Computed values

We ran DD-r²SCANH with spin-orbit coupling on K2SnSb2Se6 in No. 147 and found that its calculated band gap is 1.5 eV.
In the lab, GeAs2 (Pbam) shows a band gap of 1.06 eV. When germanium diarsenide (GeAs2) in No. 55 is calculated with HSE, the calculated band gap is 1.3 eV.
We ran r²SCAN on LiMgBN2 in No. 119 and found that its calculated band gap is 3.0 eV.
We ran HSE on SnGeO4 in No. 65 and found that its calculated band gap is 3.0 eV.